First-principles data

Formula; Symmetry; Case; Method; Remark; net magnetization [μB per atom]; observed
Zn3NiGd2; Pmm2; -; PBEsol; -; 2.40; -
AgCuPt2Mn4; C222; under biaxial strain of +3% in the (001) plane, other dimensions fixed; HISS; doubtful: the result may have an error that comes from the set-up or the analysis; 0.04; -
Fe2K6O5; Cm; -0.8% [001] uniaxial strain; PBEsol+U; -; 0.00; -
LaRu2FeO6; R3; -; OFR2; -; 0.53; -
Fe3YPb2O8; P4/mmm; in the unit cell of Ba2YFe3O8; r2SCAN; -; 1.05; -
RhIrMn3Te8; Cm; at 4 GPa; r2SCAN; doubtful: it relaxed to a cell whose proportions differ from the given one's by over 8%; 0.86; -
MnS6F2; C2/m; -2.4% equibiaxial strain in (010); M11; -; 0.56; -
Heusler MnCo2Si; Fm-3m; -; LDA; -; 1.25; saturation moment per atom 1.25 μB (Heusler L2_1, low temperature magnetometry)
MnNaRb2H6; P-3m1; -; HSE06; -; 0.20; -
Mn2Ag3Al; P4mm; -; mBEEF; -; 1.28; -
MoPO5; C2/c; -; PBEsol+SOC; -; 0.14; -
osmium(IV) chloride (OsCl4); Cmmm; -; HSE06+D3; -; 0.00; -
CoIr2Ru; Pmmm; up-up-down spin configuration; MS0; -; 0.09; -
manganese ditelluride (MnTe2); Cmce; -1.6% equibiaxial strain in (001); rev-vdW-DF2; -; 0.88; -
GaMnZrC; P-6m2; -; WC; -; 0.30; -
Ir4Fe11Mn; Pm-3m; -0.8% equibiaxial strain in (001); OFR2; -; 2.20; -
C6H18Cr2N12; R-3; -0.8% [1-100] uniaxial strain; rVV10; -; 0.16; -
Mn6NiBi2; P-62m; -; LDA (VWN); not the ground state; 2.21; -
Mn2NiO8; P-3; spins parallel; LDA+U; doubtful: the cell isn't fully relaxed; 0.18; -
GaHgMn2; P4/mmm; in the unit cell of Mn2ZnGa; PBEsol; -; 1.24; -
GdBaGe2; Cmcm; -; HSE06; -; 1.97; -
Sn2Mn2LaN; Cmmm; -; r2SCAN; -; 0.00; -
VNbO4; P-421m; -; PBEsol; -; 0.33; -
V3TaTi2C4; P-3m1; at 16 GPa; PBEsol+SOC; -; 0.16; -